Calculated properties

## GeSe [No. 194]
HSEsol results
calculated bandgap: 0.00 eV
experiment: GeSe (orthorhombic, Pnma): band gap 1.16 eV

## C28H20F4N6 [P21/m]
rVV10 results
calculated bandgap: 0.00 eV
experiment: optical gap 0.81 eV (optical charge-transfer band)

## AlPtSr$_{2}$ [No. 160], (0001) biaxial strain, ε = +2.4%
DFT (LDA) results
calculated bandgap: 0.00 eV

## Pb$_{5}$Cu$_{4}$Y$_{2}$ [No. 139]
DFT (r2SCAN) results
calculated bandgap: 0.00 eV

## Al$_{6}$Cu$_{3}$Ru [No. 156], +3.6% shear, axes [1$\bar{1}$00] and [0001]
hybrid DFT (HSE06) results
calculated bandgap: 0.00 eV

## Ba$_{2}$Ca$_{2}$AsBiS [No. 107], same cell size and shape as Ba$_{2}$Ca$_{2}$SbBiS
HSE03 results
calculated bandgap: 0.94 eV

## C3H6O [P21/c], at 3 GPa
r²SCAN+rVV10 results
calculated bandgap: 3.87 eV

## LiNaK$_{4}$B$_{2}$P$_{4}$ [No. 8], under 2 GPa
hybrid DFT (HSE06) results
calculated bandgap: 2.54 eV

## B$_{4}$P$_{3}$As [No. 156], +2.4% shear, axes [11$\bar{2}$0] and [1$\bar{1}$00]
r²SCANh results
calculated bandgap: 1.28 eV

## NaCsGeF$_{6}$ [No. 149]
hybrid DFT (HSE06) results
calculated bandgap: 8.31 eV

## Fe3Pd5 [Cmmm], spins alternating (100) planes
DFT (r2SCAN) results
calculated bandgap: 0.00 eV

## MnCo4Te6 [R-3], -1% biaxial strain in the (0001) plane
DFT-PBEsol results
remark: not the ground state
calculated bandgap: 0.00 eV